Crystal	Space group	Theory	Remark	Result	expt.
Cr3BO6	#62	r²SCAN+U	-	site magnetic moment (max.) 2.34 μB; magnetization 0.00 T; ferromagnetic stabilization energy relative to the lowest competing magnetic order -21 meV per magnetic atom	-
Co2Fr5O7	#35	r²SCAN+U	the magnetic order is undecided	site magnetic moment (max.) 2.90 μB; magnetization 0.00 T; ferromagnetic stabilization energy relative to the lowest competing magnetic order -1 meV per magnetic atom	-
Mn4La2BaSi4	#139	r²SCAN	-	site magnetic moment (max.) 3.63 μB; magnetization 0.00 T; abs((N_↑ − N_↓)/(N_↑ + N_↓)) at EF 0.0 %; ferromagnetic stabilization energy relative to the lowest competing magnetic order -108 meV per magnetic atom	-
MgEuSi	#62	GGA-PBE	-	site magnetic moment (max.) 6.76 μB; magnetization 1.15 T; abs((N_↑ − N_↓)/(N_↑ + N_↓)) at EF 99 %; ferromagnetic stabilization energy relative to the lowest competing magnetic order 24 meV per magnetic atom	ordered moment 6.74 μB (for Eu, 5.5 K, neutron powder diffraction), saturation moment per atom 2.3 μB (powder, 3 K, vibrating sample magnetometry)
Cr2CaTe4	#227	r²SCAN	-	site magnetic moment (max.) 3.29 μB; magnetization 0.32 T; ferromagnetic stabilization energy relative to the lowest competing magnetic order 35 meV per magnetic atom	-
Gd2RbF7	#39	GGA-PBE	-	site magnetic moment (max.) 6.83 μB; magnetization 1.08 T; ferromagnetic stabilization energy relative to the lowest competing magnetic order 0.0 meV per magnetic atom	-
Mn3Li5O8	#12	r²SCAN+U+rVV10	the magnetic order is undecided	site magnetic moment (max.) 3.31 μB; magnetization 0.87 T; ferromagnetic stabilization energy relative to the lowest competing magnetic order 1 meV per magnetic atom	-
antiperovskite Mn3InN	Pm-3m	r²SCAN	-	site magnetic moment (max.) 3.29 μB; magnetization 0.59 T; abs((N_↑ − N_↓)/(N_↑ + N_↓)) at EF 12 %; ferromagnetic stabilization energy relative to the lowest competing magnetic order -99 meV per magnetic atom	saturation moment per atom 0.618 μB (perovskite, ferromagnetic, per Mn atom)
Pa2CuO6	#14	r²SCAN	the magnetic order is undecided	site magnetic moment (max.) 0.66 μB; magnetization 0.10 T; ferromagnetic stabilization energy relative to the lowest competing magnetic order 0.0 meV per magnetic atom	-
RhPtO4	#14	r²SCAN	the magnetic order is undecided	site magnetic moment (max.) 0.39 μB; magnetization 0.18 T; abs((N_↑ − N_↓)/(N_↑ + N_↓)) at EF 82 %; ferromagnetic stabilization energy relative to the lowest competing magnetic order 2.3 meV per magnetic atom	-
Pt2Ni3Ca3O12	#12	r²SCAN	the magnetic order is undecided	site magnetic moment (max.) 1.62 μB; magnetization 0.00 T; ferromagnetic stabilization energy relative to the lowest competing magnetic order -1 meV per magnetic atom	-
Eu5Nb4O16(AsO4)	C2/c	r²SCAN	the magnetic order is undecided	site magnetic moment (max.) 5.96 μB; magnetization 0.91 T	-
TaMnO4	#14	r²SCAN+U	the magnetic order is undecided	site magnetic moment (max.) 3.38 μB; magnetization 0.69 T; ferromagnetic stabilization energy relative to the lowest competing magnetic order 0.7 meV per magnetic atom	-
La4Mn2Si2H7	P4mm	r²SCAN	-	site magnetic moment (max.) 3.61 μB; magnetization 0.00 T; abs((N_↑ − N_↓)/(N_↑ + N_↓)) at EF 0.0 %; ferromagnetic stabilization energy relative to the lowest competing magnetic order -245 meV per magnetic atom	-
Tc2OsSr2NaO9	#12	r²SCAN	-	site magnetic moment (max.) 1.40 μB; magnetization 0.00 T	-
NaNiF4	P21/c	r²SCAN+U	the magnetic order is undecided	site magnetic moment (max.) 0.97 μB; magnetization 0.16 T; ferromagnetic stabilization energy relative to the lowest competing magnetic order 0.0 meV per magnetic atom	-
FeSbO4	#65	r²SCAN	-	site magnetic moment (max.) 3.93 μB; magnetization 0.00 T; ferromagnetic stabilization energy relative to the lowest competing magnetic order -49 meV per magnetic atom	-
VSO4	#63	r²SCAN+U	-	site magnetic moment (max.) 2.27 μB; magnetization 0.00 T; ferromagnetic stabilization energy relative to the lowest competing magnetic order -31.1 meV per magnetic atom	-
CuNi4O5	I4/m	r²SCAN	-	site magnetic moment (max.) 1.57 μB; magnetization 0.00 T; ferromagnetic stabilization energy relative to the lowest competing magnetic order -109 meV per magnetic atom	-
MnSe2	#58	r²SCAN+rVV10	-	site magnetic moment (max.) 4.27 μB; magnetization 0.00 T; abs((N_↑ − N_↓)/(N_↑ + N_↓)) at EF 0.0 %; ferromagnetic stabilization energy relative to the lowest competing magnetic order -40 meV per magnetic atom	MnSe2 (P-3m1): saturation moment per atom 1.3 μB (monolayer, film, approximate, MBE-grown on GaSe-seeded GaAs); MnSe2 (pyrite, Pa-3): ordered moment 5 μB (for Mn)
Mn4Rb3F12	#123	r²SCAN+U	-	site magnetic moment (max.) 4.06 μB; magnetization 0.77 T; abs((N_↑ − N_↓)/(N_↑ + N_↓)) at EF 100 %; ferromagnetic stabilization energy relative to the lowest competing magnetic order 14 meV per magnetic atom	-
SnAuRb2	#63	r²SCAN	-	site magnetic moment (max.) 0.14 μB; magnetization 0.06 T; abs((N_↑ − N_↓)/(N_↑ + N_↓)) at EF 13 %	-
UBaF6	#5	r²SCAN	the magnetic order is undecided	site magnetic moment (max.) 1.70 μB; magnetization 0.20 T	-
ReV2Br8	#12	r²SCAN+U	-	site magnetic moment (max.) 2.51 μB; magnetization 0.00 T; ferromagnetic stabilization energy relative to the lowest competing magnetic order -30 meV per magnetic atom	-
NiMnO5S	#15	r²SCAN+U	-	site magnetic moment (max.) 4.16 μB; magnetization 0.00 T; ferromagnetic stabilization energy relative to the lowest competing magnetic order -22.1 meV per magnetic atom	-
Al2CoNiO6	#146	r²SCAN+U	-	site magnetic moment (max.) 1.62 μB; magnetization 0.00 T; ferromagnetic stabilization energy relative to the lowest competing magnetic order -16 meV per magnetic atom	-
CoNiLiF6	#102	r²SCAN+U	-	site magnetic moment (max.) 3.13 μB; magnetization 0.00 T; ferromagnetic stabilization energy relative to the lowest competing magnetic order -36 meV per magnetic atom	-
Fe2Ca7O9	#8	r²SCAN+U	the magnetic order is undecided	site magnetic moment (max.) 3.50 μB; magnetization 0.40 T; ferromagnetic stabilization energy relative to the lowest competing magnetic order 0.0 meV per magnetic atom	-
Ni2Sr7O12	#155	HSE	-	site magnetic moment (max.) 0.32 μB; magnetization 0.08 T; ferromagnetic stabilization energy relative to the lowest competing magnetic order 5 meV per magnetic atom	-
Co3CeB2	#191	r²SCAN	-	site magnetic moment (max.) 0.73 μB; magnetization 0.00 T; abs((N_↑ − N_↓)/(N_↑ + N_↓)) at EF 40 %; ferromagnetic stabilization energy relative to the lowest competing magnetic order -24 meV per magnetic atom	-
GaCuLuO4	#160	r²SCAN	-	site magnetic moment (max.) 0.67 μB; magnetization 0.00 T; abs((N_↑ − N_↓)/(N_↑ + N_↓)) at EF 0.0 %; ferromagnetic stabilization energy relative to the lowest competing magnetic order 0.0 meV per magnetic atom	-
Fe2BaOSe2	#59	r²SCAN+rVV10	-	site magnetic moment (max.) 2.90 μB; magnetization 0.00 T; ferromagnetic stabilization energy relative to the lowest competing magnetic order -99 meV per magnetic atom	ordered moment 3.39 μB (for Fe, 2 K, neutron powder diffraction)